DFT results

GGA-PBEsol run on mercury aluminum indium telluride (Hg2AlIn3Te8) (space group C2, no. 5) finished: atomic volume = 33.7 Å^3/atom
PET-OMat-S (machine-learned potential) run on IrRh2Co3 intermetallic (space group P1, no. 1) finished: atomic volume = 12.7 Å^3/atom
SevenNet-l3i5 (machine-learned potential) run on Si2GeO6 (space group C222, no. 21) finished: atomic volume = 14.9 Å^3/atom
Stillinger-Weber (force field) run on wurtzite zinc selenide finished: atomic volume = 22.8 Å^3/atom [measured: volume 22.39 Å³/atom (diffraction)]
GGA-PBE run on silver antimonide (Ag3Sb) (space group Pmmn, no. 59) finished: atomic volume = 19.9 Å^3/atom [measured: volume 19.03 Å³/atom (diffraction)]
r²SCAN run on Sc4GaAlN6 (space group C2/m) finished: atomic volume = 10.5 Å^3/atom
PBE+D3(BJ) run on wurtzite aluminum nitride (space group P6_3mc, no. 186) finished: atomic volume = 10.4 Å^3/atom [measured: volume 10.43 Å³/atom (diffraction)]
GGA-PBEsol run on YBi2O4Br (space group P4/mmm, no. 123) finished: atomic volume = 17.0 Å^3/atom [measured: volume 17.10 Å³/atom (diffraction)]
MACE-MPA-0 (machine-learned potential) run on LiAg3 intermetallic (space group I4/mmm, no. 139) finished: atomic volume = 17.3 Å^3/atom
GGA-PBE run on Co5Ag2 (space group C2/m) finished: atomic volume = 13.0 Å^3/atom
r2SCAN+D3(BJ) run on Nb2W2S5Se3 (space group Pm, no. 6) finished: atomic volume = 19.7 Å^3/atom
Stillinger-Weber (force field) run on Cd3ZnS2Se2 (space group Cm, no. 8) finished: atomic volume = 25.0 Å^3/atom